CaHf15O31 [P1] | HSE06 | computed band gap: 4.7 eV
In11VMo12O48 [Cmmm] | HSE06 | computed band gap: 1.9 eV
Ba4SrSn5O15 [P4/mmm] | DD-r²SCANH with spin-orbit coupling | computed band gap: 3.6 eV
Mg3MnTe4 [P-4m2, No. 115] | HSE06 | computed band gap: 3.3 eV
ZnGa3ON3 [P1, No. 1] | HSE06 | computed band gap: 2.6 eV
Cu2CdSiTe2S2 [Fmm2, No. 42] | HSE06 | computed band gap: 1.2 eV
Y2B3C2 [Cmmm, No. 65] | r²SCAN | computed band gap: 0.0 eV
TaMo3Ga2C2 [P3m1] | r²SCAN | computed band gap: 0.0 eV
Mg2CdTeSe2 [Cmc21, No. 36] | HSE06 | computed band gap: 2.8 eV
monoclinic GaAlO3 [C2/m, No. 12] | HSE06 | computed band gap: 5.1 eV; vs observed: GaAlO3 (alloy, R-3c): band gap 6.45 eV (film, XPS energy-loss onset)
Sc2ZrO5 [Pnma, No. 62] | HSE06 | computed band gap: 4.9 eV
Er2Ge2O7 [Fd-3m] | HSE06 (remark: 4f levels left out) | computed band gap: 5.4 eV
ottemannite ditin trisulfide [Pnma, No. 62] | an optimally tuned hybrid with spin-orbit coupling | computed band gap: 1.3 eV; vs observed: band gap 1.1 eV (single crystal, 300 K, indirect, XPS and IPES)
orthorhombic scandium(III) molybdate | HSE06 | computed band gap: 5.2 eV
Ag3InGa2Se6 [I-4, No. 82] | HSE06+D3 | computed band gap: 1.3 eV
LuCOB (Ca4LuO(BO3)3) [Cm, No. 8] | HSE06 | computed band gap: 6.2 eV
Ti3SnO8 [Cmmm] | HSE06 | computed band gap: 3.4 eV
Ti3O [Cmmm, No. 65], non-spin-polarized | r²SCAN | computed band gap: 0.0 eV
LiHfNi4 [F-43m, No. 216] | r²SCAN+rVV10 | computed band gap: 0.0 eV
MnGa7(BF4)8 [P1] | HSE06 | computed band gap: 2.0 eV
Ca2InPN4 [I-4, No. 82] | G0W0 with spin-orbit coupling | computed band gap: 4.0 eV
MoPdSi [Pnma, No. 62] | r²SCAN | computed band gap: 0.0 eV
HfCd7Sb16 [I222, No. 23] | r²SCAN+rVV10 | computed band gap: 0.0 eV
LaMn2PN [Cmcm] | r²SCAN | computed band gap: 0.0 eV